## triclinic Sb6SeS5 [P1], external pressure of 2 GPa
r2SCAN+D3(BJ) results
volume: 25 Å³ per atom

## trigonal SiC [P3m1], uniaxial strain ∥ [1-100]: -2%
GFN1-xTB (tight binding) results
volume: 11 Å³ per atom
experiment: unstrained SiC (R3m): volume = 10.36 Å³/atom (diffraction)

## tetragonal Ca4SbAsBr2 [I-4m2]
AM05 results
volume: 29 Å³ per atom

## monoclinic RbSc5Te8 (rubidium scandium telluride) [C2/m], uniaxial strain ∥ [100]: +1%
r2SCAN results
volume: 32 Å³ per atom

## tetragonal intermetallic Sc3RhCo2 [I4/mmm], external pressure of 4.5 GPa
r2SCAN results
volume: 15 Å³ per atom

## tetragonal Cr5AlSi4 (chromium aluminum silicide) [P4/mmm]
PET-OMat-S (machine-learned potential) results
volume: 12 Å³ per atom

## orthorhombic Ge3Si [Imm2]
PET-MAD-S 1.6 (machine-learned potential) results
volume: 22 Å³ per atom

## orthorhombic CSe2 [Cmce], external pressure of 2 GPa
HSE06+D3 results
volume: 26 Å³ per atom